Benchmark for C7H14BrNO (P-1)

### Volume
| source | value | notes |
|---|---|---|
| expt. | 9.83 Å³/atom | 293 K, diffraction |
| r2SCAN+rVV10 | 9.02 Å³/atom | calculated |